Task: estimate the Boltzmann equation in the hybrid HSE06 result for β-YPS.
Answer: relative coherence contribution to the lattice thermal conductivity at 300 K (BTE, HSE06) 3.04 %, ratio of the largest to the smallest principal lattice thermal conductivity at 300 K calculated with the HSE06 hybrid functional 1.57, smallest principal value of the lattice thermal conductivity tensor at 300 K (HSE06) 7.36 W m-1 K-1, mode-averaged phonon linewidth normalized by frequency at 300 K with the HSE06 hybrid functional 1.6 % and average lattice thermal conductivity at 300 K from the Boltzmann transport equation (HSE06) 9.36 W m-1 K-1
Experimentally, it has a thermal conductivity of 6.3 W/(m K) (polycrystal, 295 K, steady-state thermoreflectance).

Q: What does derived from HSE06+D3, and from the Bethe-Salpeter equation (on r²SCAN's bands, from G0W0's gap), with any spin-orbit correction give for monoclinic (C5H6N5)2Cl2·H2O (P2/c)?
A: The optical gap (first bright exciton, SOC-corrected) is 4.48 eV.

Task: estimate the LDA result for monoclinic Ca2La3N4 (C2/m).
Answer: E_f -1.33 eV per atom

Task: estimate the r2SCAN result for orthorhombic K2BeSe2 (Ibam).
Answer: electronic dielectric permittivity εel (r2SCAN meta-GGA) 3.77

Task: estimate the r2SCAN result for the (100) surface of Cu8Ge (I4/mmm).
Answer: γ_surf 1.58 J/m2

Q: What does r²SCAN+DMFT at 600 K with a fixed double counting give for FeGa (R-3m)?
A: The relative resistivity variation (assumed scattering rate 1/τ → 0.1/τ) is 0.00 %, the paramagnetic-state power factor at 600 K from dynamical mean-field theory is 0.2 μW/(cm K²) and the paramagnetic DMFT electronic thermal conductivity at 600 K is 7.5 W m-1 K-1.

Q: What does r2SCAN give for hexagonal Sc2InN (P63/mmc)?
A: The average volume per atom is 17.1 Å3/atom.

Q: What does G0W0@r²SCAN give for rhombohedral Ba3Ag2 (R-3)?
A: The G0W0 electron lifetime at 2 eV is 2.0 fs, the electron inelastic mean free path λ at 2 eV in the G0W0 approximation is 0.5 nm, the electron inelastic mean free path λ at 5 eV in the G0W0 approximation is 0.189 nm, the τh at 2 eV (G₀W₀) is 3.6 fs and the hole λ_inel (2 eV, G₀W₀) is 0.6 nm.